{"formula": "Sr₄MgZnN₄", "sg": "Cmmm", "xc": "SCAN", "calculated band gap [eV]": 0.49}
{"formula": "ZrO₂", "sg": "C2/m", "xc": "revPBE", "calculated band gap [eV]": 4.44, "expt.": "ZrO2 (phase not stated): band gap 5.8 eV (indirect)"}
{"formula": "B₄P₂AsSb", "sg": "Pmm2", "xc": "HSE06@PBE", "calculated band gap [eV]": 1.29}
{"formula": "NaLaO₂", "case": "(110) slab, about 8 Å thick, with Lu for the outermost La", "xc": "GGA-PBE", "calculated band gap [eV]": 1.99}
{"formula": "CoAl₇(010)", "sg": "C2/m", "case": "5.7 Å film", "xc": "GGA-PBEsol", "calculated band gap [eV]": 0.00}
{"formula": "SnPtS2TeSe", "sg": "Pm", "xc": "LDA", "calculated band gap [eV]": 0.00}
{"formula": "InAlPSb(112̄0)", "sg": "R3m", "case": "10.7 Å film", "xc": "HSE06@PBE", "calculated band gap [eV]": 1.39}
{"formula": "rosiaite-type PbSb₂O₆", "xc": "HSE06@PBE", "calculated band gap [eV]": 3.07, "expt.": "band gap 3.54 eV (powder, UV-vis diffuse reflectance)"}